1. GaAl7N8 in Amm2, neutral Al vacancy (site 1 of 5), 48-atom cell: hybrid DFT (HSE06) calculated widest gap near the Fermi level 3.356 eV, calculated gap between filled and empty levels 0.123 eV, largest spin moment on one atom 0.465 μB
2. (1 0 0)-oriented MnPdCaGe2 surface in No. 119, 8.3 Å film: DFT (LDA) density of states within about 0.2 eV of the Fermi level 0.625 states/eV per atom, largest spin moment on one atom 3.356 μB
3. Sc5AuAl4 in P4/mmm, neutral Sc vacancy (site 3 of 3), 40-atom cell, from the pure elements: MACE-MPA-0 (machine-learned potential) formation energy 1.72 eV
4. YBiO3 in R-3: MS1 calculated band gap 2.88 eV [expt.: YBiO3 (defective fluorite-type cubic, Fm-3m): smallest direct gap = 3.6 eV (film, spectroscopic ellipsometry and optical transmission)]
5. In5CoLa in No. 123, Sr_La, 1 in 4: AM05 density of states within about 0.4 eV of the Fermi level 0.475 states/eV per atom
6. CoRu3 in No. 187, V_Ru⁰ (next to 12 Ru), 36-atom cell: DFT-PBEsol density of states within about 0.4 eV of the Fermi level 1.008 states/eV per atom, spin polarisation near the Fermi level -3.57 %, largest spin moment on one atom 1.278 μB
7. RbPt2Se3 in R-3m, neutral Pt vacancy (4-fold site), 24-atom cell, from the pure elements: AM05 (remark: doubtful: it includes the strain energy of another functional's geometry) formation energy 1.39 eV
8. SrTa4O11 in P6322, Zr substituting for Ta (site 2 of 2), 1 in 8: PBEsol+SOC net spin moment of the cell 1.005 μB, largest spin moment on one atom 0.351 μB, largest orbital moment on one atom, in size 0.002 μB
9. WTa2Se4Te2 in No. 156: v2-sregTM (remark: doubtful: the cell's symmetry or starting geometry may have kept it from a lower structure) density of states within about 0.4 eV of the Fermi level 0.574 states/eV per atom
10. Ag3LiBa2Ge4 in No. 115: PET-OMat-S (machine-learned potential) shear modulus (Hill average) 21.38 GPa, Young's modulus (Hill average) 56.15 GPa, elastic constant C11 82.68 GPa, elastic constant C12 28.99 GPa, elastic constant C13 39.02 GPa, elastic constant C33 72.08 GPa
11. SrMg2Bi2 in P-1, Na substituting for Sr, 1 in 5: hybrid DFT (HSE06) calculated widest gap near the Fermi level 0.297 eV, calculated gap between filled and empty levels 0.000 eV
12. manganese distannide in No. 140, Y_Sn, 1 in 16: mBEEF density of states within about 0.4 eV of the Fermi level 0.616 states/eV per atom, spin polarisation near the Fermi level -32.80 %, net spin moment of the cell 27.95 μB, largest spin moment on one atom 3.757 μB
13. BaSi7P10 in No. 1: TPSS (remark: doubtful: it includes the strain energy of another functional's geometry) formation energy -0.34 eV/atom
14. HfMnAs2O8 in No. 119, V_As⁰ (site 2 of 2), 36-atom cell: hybrid DFT (HSE06) (remark: not the ground state; doubtful) calculated widest gap near the Fermi level 1.599 eV, calculated gap between filled and empty levels 0.040 eV, net spin moment of the cell 10 μB, largest spin moment on one atom 4.278 μB
15. CaAu6Ga2 in P-31m, neutral Ga interstitial, 27-atom cell: mTASK density of states within about 0.4 eV of the Fermi level 0.287 states/eV per atom
16. Y8Si3PTe4 in No. 166, Gd_Y (next to 3 Si and 3 Te), 1 in 16: DFT-PBEsol lattice constant a 8.296 Å, lattice constant c 20.93 Å, mean distance from the doped site to its 6 nearest neighbours 2.975 Å, change in volume per atom 0.155 %